rutile-type PdF2 (P42/mnm): theory against experiment

Formation energy
- calculated, DFT-PBEsol: -1.016 eV/atom
- calculated, PET-MAD-S 1.6 (machine-learned potential): -1.245 eV/atom
- calculated, DFT-r2SCAN: -1.41 eV/atom
- calculated, r²SCAN+rVV10: -1.411 eV/atom
- calculated, DFT-PBE: -1.163 eV/atom
- calculated, SevenNet-l3i5 (machine-learned potential): -1.127 eV/atom
- lab: -495 kJ/mol, or -1.71 eV per atom (formation enthalpy, at 298 K, by solution calorimetry)

Density
- calculated, DFT-PBEsol: 5.939 g/cm³
- calculated, r²SCAN+rVV10: 5.76 g/cm³
- calculated, DFT-r2SCAN: 5.69 g/cm³
- lab: 5.8 g/cm³ (tetragonal)

Lattice constant c
- calculated, DFT-PBEsol: 3.46 Å
- calculated, DFT-r2SCAN: 3.57 Å
- lab: 3.36 Å (rutile type)
- lab: 3.367 Å (diffraction)
- lab: 3.38 Å (rutile)